DFT results

- trigonal GaGe2SbTe5 (P3m1): DFT (LDA) (remark: doubtful: it includes the strain energy of another functional's geometry) ΔEf -0.1 eV atom⁻¹
- monoclinic Ge3Ni3PtSi (Pm): MACE-MPA-0 (machine-learned potential) ΔEf -0.4 eV atom⁻¹
- InCuH2O2 (C2): DFT-PBEsol ΔEf -0.7 eV atom⁻¹
- cubic strontium titanium trioxide: DFT (LDA) ΔEf -3.6 eV atom⁻¹; vs measured: formation enthalpy -1672.4 kJ/mol (298 K)
- hexagonal Ca2Si (dicalcium silicide) (P6_3/mmc): MACE-MPA-0 (machine-learned potential) ΔEf -0.4 eV atom⁻¹; vs measured: Ca2Si (Pnma): formation enthalpy -168 kJ/mol, or -0.5804 eV/atom (powder, 298 K, Knudsen effusion mass spectrometry and microbalance)
- tetragonal AsGePd2Sr (I4mm): PET-MAD-S 1.6 (machine-learned potential) ΔEf -0.8 eV atom⁻¹
- PtNi3Al4 (Pm): DFT-r2SCAN (remark: doubtful: it includes the strain energy of another functional's geometry) ΔEf -0.7 eV atom⁻¹
- tetragonal BaCuO4Ti (I4mm): DFT-PBEsol ΔEf -2.0 eV atom⁻¹
- trigonal Pd2Se2Te4V (P3m1): PBE+D3(BJ) ΔEf -0.3 eV atom⁻¹
- orthorhombic AsB3InN3 (Pmm2): MS2 (remark: doubtful: it includes the strain energy of another functional's geometry) ΔEf 0.1 eV atom⁻¹
- rhombohedral Pb5S2Se3 (R-3m): r2SCAN+rVV10 (remark: doubtful: it includes the strain energy of another functional's geometry) ΔEf -0.7 eV atom⁻¹
- rhombohedral Al3As3In2Sb2 (R3m): MACE-MPA-0 (machine-learned potential) ΔEf -0.2 eV atom⁻¹
- orthorhombic CoMnNi5Os (Pmm2): MACE-MPA-0 (machine-learned potential) ΔEf 0.0 eV atom⁻¹
- orthorhombic Ag2CuSn (Pmm2): PW91 ΔEf 0.1 eV atom⁻¹
- trigonal Bi2Sn3 (P-3m1): DFT-PBE ΔEf 0.1 eV atom⁻¹
- cubic BiLa2O6Ru (Fm-3m): DFT-PBE (remark: doubtful: it includes the strain energy of another functional's geometry) ΔEf -1.8 eV atom⁻¹